Ga₃Pd₇ (C2/m, no. 12)
functional: r²SCAN
average volume per atom: 14.7 A^3/atom

Zn₃Mg₃SSe₅ (Cm, no. 8), (001) plane strained biaxially by +1.5%
functional: LDA
average volume per atom: 23.8 A^3/atom

L10 FeCo, under 7.5 GPa pressure
functional: PBE+D2
remark: doubtful: it includes the strain energy of another functional's geometry
H − H(CsCl-type): 0.090 meV/atom

GeSiS₄ (I-4, no. 82)
functional: PET-OMat-S (machine-learned potential)
remark: without LO-TO splitting
highest phonon wavenumber at q = 0 (without LO–TO splitting): 508 cm-1

B2 AlCo
functional: WC
formation energy: -0.62 eV atom⁻¹
experimental value: formation enthalpy -26.4 kcal/mol (CsCl type)

CrCdO₃ (Pnma, no. 62)
functional: PBE+U
average volume per atom: 13.7 A^3/atom

SnZnMn₆C₂ (P4/mmm, no. 123)
functional: MACE-MPA-0 (machine-learned potential)
elastic constant C44: 70.55 GPa

InLiTe₂ (P3m1, no. 156)
functional: PET-MAD-S 1.6 (machine-learned potential)
average volume per atom: 32.8 A^3/atom

TiHfSr₂O₆ (Amm2, no. 38), initial space group Amm2
functional: PBEsol
wavenumber of the lowest-lying optical phonon at the Brillouin zone centre (negative if imaginary): 69.06 cm-1
direction-averaged optical dielectric constant: 4.895
n_avg (long-wavelength limit, mean over directions): 2.212

rock-salt SnTe (Fm-3m)
functional: rev-vdW-DF2
relative energy vs. the Cmcm polymorph: -35.37 meV/atom

hcp Mg (P63/mmc), -1.2% biaxial strain in the (11-20) plane
functional: MEAM (force field)
average volume per atom: 22.8 A^3/atom
experimental value: unstrained Mg (P63/mmc): volume 23.24 Å³/atom (diffraction)

AgNa₂I₃ (P-3m1, no. 164)
functional: PBEsol
elastic constant C13: 17.65 GPa
elastic constant C33: 32.89 GPa
elastic constant C44: 12.31 GPa
ν_VRH: 0.319
polycrystalline longitudinal elastic wave velocity vl: 2.752 km/s
polycrystalline transverse sound velocity: 1.420 km/s